Simulation summary

According to rVV10, trigonal BrGe3I5 (space group P3m1, No. 156) has a lattice constant a of 4.256 angstrom and a lattice constant c of 20.38 angstrom.
At the DFT (r2SCAN) level, beta-Si2Sr (space group I41/amd, No. 141) shows a lattice constant a of 4.451 angstrom and a lattice constant c of 13.80 angstrom. Experimentally, it has a = 4.438, c = 13.83 Å.
According to DFT (r2SCAN), Sb substituting for Se (site 1 of 3) in Cd2SSe (space group P3m1) (1 in 9) has a lattice constant a of 4.249 angstrom, a lattice constant c of 21.06 angstrom, an average distance from the dopant site to its 4 nearest neighbors of 2.748 angstrom and a relative change in volume per atom of 1.120 %.
According to PBE+D3(BJ), monoclinic ordered MoS1.5Se0.5 (space group Pm, No. 6) has a lattice constant a of 7.098 angstrom, a lattice constant b of 3.185 angstrom, a lattice constant c of 9.614 angstrom, a ρ of 5.681 g/cm3, a mean nearest-neighbour distance of 2.417 angstrom and an angle β between the conventional lattice vectors a and c of 99.08 °.
At the PBE+D3(BJ) level, trigonal AlGaSSe (space group P3m1, No. 156) shows a lattice constant a of 3.668 angstrom and a lattice constant c of 15.91 angstrom.
At the DFT (PBE) level, a substitutional Bi impurity at the As site (next to 4 Ga) in orthorhombic ordered Ga0.75Al0.25As (space group Amm2, No. 38) (1 in 16) shows a lattice constant a of 4.096 angstrom, a lattice constant b of 8.182 angstrom, a lattice constant c of 11.55 angstrom, an average distance from the dopant site to its 4 nearest neighbors of 2.682 angstrom and a relative change in volume per atom of 2.182 %.
According to DFT (PBE), a substitutional Li impurity at the Ni site in cubic AgNi2Sn (space group Fm-3m, No. 225) (1 in 16) has a lattice constant a of 6.203 angstrom, an average distance from the dopant site to its 8 nearest neighbors of 2.705 angstrom and a relative change in volume per atom of 0.517 %.
At the DFT (PBEsol) level, a substitutional Al impurity at the In site in chalcopyrite CuInSe2 (1 in 8) shows a lattice constant a of 5.746 angstrom, a lattice constant c of 11.52 angstrom, an average distance from the dopant site to its 4 nearest neighbors of 2.438 angstrom and a relative change in volume per atom of -1.437 %.
At the DFT (PBEsol) level, WMoN2 (space group Pmm2) shows a lattice constant a of 2.844 angstrom, a lattice constant b of 2.849 angstrom and a lattice constant c of 9.858 angstrom.
According to DFT (PBEsol), orthorhombic Si4TaTi3 (space group Pmmm, No. 47) has a lattice constant a of 3.552 angstrom, a lattice constant b of 4.332 angstrom and a lattice constant c of 7.541 angstrom.
At the DFT (r2SCAN) level, rhombohedral ordered Mg0.5Zn0.5O (space group R-3m, No. 166) shows a lattice constant a of 2.996 angstrom and a lattice constant c of 29.35 angstrom.
At the DFT (PBE) level, a substitutional Te impurity at the Cl site in orthorhombic ClIPb (space group Pnma, No. 62) (1 in 8) shows a lattice constant a of 8.825 angstrom, a lattice constant b of 4.436 angstrom, a lattice constant c of 11.33 angstrom, an average distance from the dopant site to its 3 nearest neighbors of 3.204 angstrom and a relative change in volume per atom of 2.665 %.
At the rev-vdW-DF2 level, orthorhombic GeS (space group Pnma) shows a lattice constant a of 10.55 angstrom, a lattice constant b of 3.669 angstrom, a lattice constant c of 4.304 angstrom, a ρ of 4.175 g/cm3, a mean nearest-neighbour distance of 2.456 angstrom and a mean interlayer spacing ⟨d⟩ of 5.274 angstrom. As measured, GeS (Pnma) has a = 10.44, b = 3.65, c = 4.3 Å (diffraction, on the paper's own axes) and a density of 4.2 g/cm³ (orthorhombic, B16 type).
At the DFT (r2SCAN) level, tetragonal ordered PbSe0.25Te0.75 (space group P4/mmm, No. 123) shows a lattice constant a of 4.563 angstrom and a lattice constant c of 12.91 angstrom.
At the DFT (PBE) level, GaN shows a lattice constant a of 3.218 angstrom, a lattice constant c of 5.242 angstrom, a ρ of 5.916 g/cm3, a mean nearest-neighbour distance of 1.967 angstrom and a min. internuclear distance of 1.967 angstrom. In the lab, GaN (P63mc) shows a = 3.189, c = 5.186 Å (wurtzite, single crystal, 5e+19 carriers per cm³, 298 K, high-pressure grown platelets) and a density of 6.1 g/cm³ (hexagonal, 293 K).
At the DFT (PBEsol) level, tetragonal GeO8Zr3 (space group I-42m, No. 121) shows a lattice constant a of 5.003 angstrom and a lattice constant c of 10.43 angstrom. As measured, GeO8Zr3 (I-42m) has a = 5.005, c = 10.55 Å (neutron diffraction).
According to DFT (PBEsol), FeCoB (space group Fmmm) has a lattice constant a of 4.132 angstrom, a lattice constant b of 6.942 angstrom, a lattice constant c of 7.124 angstrom, a ρ of 8.164 g/cm3, a mean nearest-neighbour distance of 2.105 angstrom and an average nearest-neighbor distance around Fe (CN = 15) of 2.445 angstrom.
According to DFT (PBEsol), orthorhombic Hg2Rb (space group Imma, No. 74) has a lattice constant a of 5.306 angstrom, a lattice constant b of 8.392 angstrom, a lattice constant c of 8.893 angstrom, a ρ of 8.162 g/cm3, a mean nearest-neighbour distance of 3.255 angstrom and a min. internuclear distance of 3.065 angstrom. Measurements on it find a density of 8.06 g/cm³ (KHg2 type).
According to rVV10, GeSc2Sb2Te7 (space group P3m1) has a lattice constant a of 4.276 angstrom and a lattice constant c of 23.94 angstrom.
According to DFT-LDA, Au2AgSn (space group P-6m2) has a lattice constant a of 4.156 angstrom and a lattice constant c of 5.502 angstrom.
At the DFT (r2SCAN) level, a substitutional Co impurity at the Os site in A15 Mo3Os (space group Pm-3n, No. 223) (1 in 8) shows a lattice constant a of 4.964 angstrom, an average distance from the dopant site to its 12 nearest neighbors of 2.742 angstrom and a relative change in volume per atom of -0.643 %.
At the DFT (PBEsol) level, orthorhombic AuNi2Sn (space group Cmcm, No. 63) shows a lattice constant a of 6.067 angstrom, a lattice constant b of 8.780 angstrom, a lattice constant c of 4.280 angstrom, a ρ of 12.62 g/cm3, a mean nearest-neighbour distance of 2.588 angstrom and a min. internuclear distance of 2.581 angstrom.
According to r2SCAN+D3(BJ), rhombohedral MoSTe (space group R3m, No. 160) has a lattice constant a of 3.350 angstrom, a lattice constant c of 19.50 angstrom, a ρ of 6.718 g/cm3, a mean nearest-neighbour distance of 2.519 angstrom and a mean interlayer spacing ⟨d⟩ of 6.500 angstrom.
At the DFT (PBEsol) level, trigonal Al2NP (space group P3m1, No. 156) shows a lattice constant a of 3.455 angstrom, a lattice constant c of 5.780 angstrom, a ρ of 2.750 g/cm3, a mean nearest-neighbour distance of 2.025 angstrom and a min. internuclear distance of 1.899 angstrom.
According to DFT (PBEsol), P substituting for Se in a sheet of MoSe2 (1 in 24) has a lattice constant a of 3.265 angstrom, a thickness between the outermost atoms of 3.395 angstrom, an average distance from the dopant site to its 3 nearest neighbors of 2.415 angstrom and a ΔA_atom/A_atom of -0.238 %.
At the DFT (PBEsol) level, wurtzite MgSe shows a lattice constant a of 4.220 angstrom and a lattice constant c of 6.783 angstrom. In experiments on it, a = 4.145, c = 6.723 Å (hexagonal).
At the DFT (PBEsol) level, a substitutional B impurity at the C site (site 5 of 8) in 24R-CSi (12.5% B) shows a lattice constant a of 3.085 angstrom, a lattice constant c of 61.69 angstrom, an average distance from the dopant site to its 4 nearest neighbors of 2.010 angstrom and a relative change in volume per atom of 2.509 %.
According to DFT (PBEsol), a two-dimensional crystal of OPb2S has a lattice constant a of 4.493 angstrom, a mean nearest-neighbour distance of 2.582 angstrom, a thickness between the outermost atoms of 2.545 angstrom, an average nearest-neighbor distance around O (CN = 4) of 2.582 angstrom and an average nearest-neighbor distance around S (CN = 4) of 2.582 angstrom.
At the DFT (PBEsol) level, a substitutional Ge impurity at the Si site in Heusler Co2MnSi (1 in 8) shows a lattice constant a of 5.571 angstrom, an average distance from the dopant site to its 8 nearest neighbors of 2.441 angstrom and a relative change in volume per atom of 0.640 %.
At the DFT (PBE) level, a substitutional F impurity at the O site (6-fold site) in rhombohedral BaO6SrTi2 (space group R3m, No. 160) (8.33% F) shows a lattice constant a of 5.690 angstrom, a lattice constant c of 13.88 angstrom, an average nearest-neighbor distance at the doped site of 2.226 angstrom and a relative change in volume per atom of -0.261 %.
At the DFT (PBEsol) level, a (100) surface slab of Fe2Ni3 (about 7 Å thick ({211} on the underlying cubic axes)) shows a lattice constant a of 2.472 angstrom, a lattice constant b of 6.070 angstrom, a mean nearest-neighbour distance of 2.395 angstrom and a thickness between the outermost atoms of 6.162 angstrom.
According to DFT (PBEsol), a substitutional Mo impurity at the Ta site in orthorhombic O5Ta2 (space group Pbam, No. 55) (1 in 8) has a lattice constant a of 5.649 angstrom, a lattice constant b of 12.00 angstrom, a lattice constant c of 3.545 angstrom, an average distance from the dopant site to its 5 nearest neighbors of 1.889 angstrom and a relative change in volume per atom of -1.185 %.